Calculated properties

According to LAK, the Mg-In compound Mg7In [P-6m2] has an energy of formation of -0.03 eV/atom. At the RPA@r2SCAN level, TiTa2SiC4 [R3m] shows an energy of formation of -0.40 eV/atom. At the PBEsol level, the Mn-Ru-Rh-Ga compound Mn2Ru5RhGa4 [Cm] (ε_biax = +3% in the (010) plane) (remark: not the ground state) shows a longest distance from Ru to its first shell of neighbours of 3.100 Å and a strain normal to the (010) plane of -2.600 %. At the r2SCAN+rVV10 level, 2H-WSSe shows a density of 8.481 g/cm³, a mean distance to the nearest neighbour of 2.462 Å, a lattice constant a of 3.260 Å, a lattice constant c of 12.54 Å and a mean distance from the W site to its 6 nearest neighbours of 2.485 Å. According to HSE06, the nickel cadmium phosphide Ni5CdP [P4/mmm] has an energy of formation of -0.20 eV/atom. According to PBEsol, Pb2MnZnO2SeS [P3m1] has a calculated band gap of 0.17 eV. At the MACE-MPA-0 (machine-learned potential) level, Tl4SeS [R-3m] shows an elastic constant C44 of 6.13 GPa, a Poisson's ratio (Hill average) of 0.302, a longitudinal speed of sound in a polycrystal of 1.722 km/s, a transverse speed of sound in a polycrystal of 0.917 km/s and an elastic Debye temperature of 93.48 K. According to PET-OMAD-S (machine-learned potential), the tungsten gallium carbide W2GaC [R3m] has an energy of formation of 0.03 eV/atom. According to LDA, AsS [C2/c] (at 1.5 GPa) has a hole mass (harmonic mean over directions) of 0.500 m_e. At the r2SCAN+SOC level, Sc4Sb2PTe [P4/mmm] shows a volume of 23.8 Å³/atom. According to HSE06, La2NiO4 [I4/mmm] (remark: not the ground state) has a largest spin moment on one atom of 1.717 μB. Measurements on La2NiO4 (P42/ncm) find an ordered moment of 1.7 μB (for Ni, roughly). At the MEAM (force field) level, the Co-Ni compound CoNi5 [P-62m] shows a shear modulus (Hill average) of 93.36 GPa, a Young's modulus (Hill average) of 241.2 GPa, an elastic constant C11 of 334.3 GPa, an elastic constant C12 of 145.5 GPa, an elastic constant C13 of 103.2 GPa and an elastic constant C33 of 365.8 GPa. According to PBEsol, the neptunium nitride NpN [Fm-3m] has an energy of formation of -1.06 eV/atom. In the lab, NpN (Fm-3m) shows a formation enthalpy of -305 kJ/mol, or -1.58 eV/atom (298.15 K, assessed value, from vaporisation data near 2000 K, vapour pressure measurements). According to SevenNet-0 (machine-learned potential), the potassium thallium iodide KTlI2 [R-3m] has a bulk modulus of 12 GPa. According to AM05, the rubidium indium titanium chloride RbIn2TiCl6 [R3] (ε_biax = -1.5% in the (0001) plane) has a density of states within about 0.2 eV of the Fermi level of 0.675 states/eV per atom, a spin polarisation near the Fermi level of 100 % and a largest spin moment on one atom of 0.960 μB. At the PET-MAD-S 1.6 (machine-learned potential) level, the Rh-Al compound RhAl3 [P63/mmc] shows a volume of 15.2 Å³/atom. At the PET-MAD-S 1.6 (machine-learned potential) level, La2Pt2Pd2P3 [I-4m2] shows an elastic constant C44 of 35.24 GPa, a Poisson's ratio (Hill average) of 0.341, a longitudinal speed of sound in a polycrystal of 4.370 km/s, a transverse speed of sound in a polycrystal of 2.146 km/s and an elastic Debye temperature of 269.2 K. According to PBEsol, Ba2Pt3CuSn4 [P-4m2] (at 1 GPa) has a calculated band gap of 0.00 eV. According to MACE-MPA-0+D3(BJ) (machine-learned potential), C3Se8 [P-1] (remark: doubtful: it relaxed to a cell whose proportions differ from the given one's by over 8%) has a volume of 24.2 Å³/atom. According to HSE06, AgFe4MnSe8 [F-43m] (remark: not the ground state) has a net moment of 1.14 μB/atom. According to PET-MAD-S 1.6 (machine-learned potential), C13P2 [R-3m] has a shear modulus (Hill average) of 284.7 GPa, a Young's modulus (Hill average) of 674.4 GPa, an elastic constant C11 of 768.5 GPa, an elastic constant C12 of 203.0 GPa, an elastic constant C13 of 43.94 GPa and an elastic constant C33 of 1095 GPa. At the HISS level, the Co-Pt compound CoPt7 [Fm-3m] (biaxially strained by +2% in the (001) plane, cell otherwise fixed) (remark: doubtful) shows a net moment of 0.68 μB/atom. At the optPBE-vdW level, the Co-Pd-Cu compound Co2Pd2Cu [I4mm] shows a density of states within about 0.2 eV of the Fermi level of 0.832 states/eV per atom, a spin polarisation near the Fermi level of -53.69 % and a largest spin moment on one atom of 1.761 μB. According to r2SCAN, Mo2Re2S3Te5 [P3m1] (at 2 GPa) has a net moment of 0.10 μB/atom.